compound, symmetry, system, method, volume [Å³/atom], experiment
MgCd4Se5, "I-4, No. 82", -, vdW-DF3-opt2, 28.5, -
Pd, "Fm-3m, No. 225", -1.6% biaxial strain in the (110) plane, PET-OMat-S (machine-learned potential), 15.1, unstrained Pd (Fm-3m): volume = 14.71 Å³/atom (diffraction)
KI2, "C2/m, No. 12", -, DFT-LDA, 40.9, -
Hg2SnSiAs4, "I-4, No. 82", +2% biaxial strain in the (001) plane, GGA-PBEsol, 26.3, -
chalcopyrite CdSnAs2, I-42d, +2% uniaxial strain along [110], r²SCAN, 28.6, -
MgRuAs, "P4/nmm, No. 129", -, r²SCAN+SOC, 17.0, -
cubic Na3Sb, "Fm-3m, No. 225", -0.5% uniaxial strain along [001], r²SCAN, 25.8, unstrained Na3Sb (P63/mmc): volume = 29.48 Å³/atom (diffraction)
WPtCd, "P4/nmm, No. 129", +1.5% biaxial strain in the (001) plane, r²SCAN, 17.2, -